First-principles data

At the r²SCAN level, HfZr2TiO8 (Cm) (+0.75% biaxial strain in the (010) plane) shows a longest distance from Ti to its first shell of neighbours of 2.013 Å and a strain normal to the (010) plane of -0.571 %. According to vdW-DF-cx, zincblende zinc monoselenide (F4̄3m, #216) has a calculated band gap of 1.5 eV. In experiments on it, the band gap is 2.8 eV (cubic). At the PET-MAD-S 1.6 (machine-learned potential) level, TiSiC₂ (P6₃mc, #186) (under biaxial strain of -1% in the (0001) plane) shows an energy relative to the unstrained cell of 2.585 meV/atom and a mean in-plane stress, positive in tension of -3.553 GPa. According to r²SCAN, LiMnF3 (Pccn) has a largest spin moment on one atom of 4.273 μB. At the GGA-PBEsol level, a sheet of PtZrSSe3 (+0.75% biaxial strain in its plane) (remark: doubtful) shows an ionization potential of 5.5 eV. At the GGA-PBE level, rock-salt GeS (Fm-3m) shows a volume of 20 Å³ per atom. When GeS (Pnma) is measured, the volume is 20.48 Å³/atom (diffraction). According to LDA, a two-dimensional (2D) nanosheet of tungsten(IV) oxide has a mean in-plane Young's modulus of the sheet of 255.7 N/m. According to PET-MAD-S 1.6 (machine-learned potential), Pb4Bi2PN (Amm2) (remark: without LO-TO splitting) has a top optical phonon of 306 cm⁻¹. At the LDA level, Cu₅S₃Se₂ (R3m, #160) shows a volume of 18 Å³ per atom. At the GGA-PBE level, Sc5AlN6 (C2/m) shows a volume of 11 Å³ per atom. At the PBE+D3(BJ) level, HfReS2Se2 (P-6m2) (+2.4% biaxial strain in the (0001) plane, other dimensions held) shows a mean distance to the nearest neighbour of 2.555 Å, a shortest distance from Se to its first shell of neighbours of 2.656 Å and a longest distance from Se to its first shell of neighbours of 2.656 Å. At the GGA-PBE level, a two-dimensional (2D) nanosheet of plumbous iodide shows a mean in-plane Young's modulus of the sheet of 13.17 N/m. At the HSEsol level, HfSi₂C₃ (P3m1, #156) shows a calculated smallest direct gap of 1.218 eV. At the PET-OMat-S (machine-learned potential) level, Ga₄InAs₂Sb₃ (R3m, #160) (under biaxial strain of +2% in the (0001) plane) shows a volume of 30 Å³ per atom. At the GGA-PBE level, CaTi2SnO6 (Fm-3m) (remark: doubtful) shows a hole mass (harmonic mean over directions) of 0.692 m_e. At the GGA-PBE level, HfZrGe2O8 (C2/m) shows an energy of formation of -2.5 eV per atom.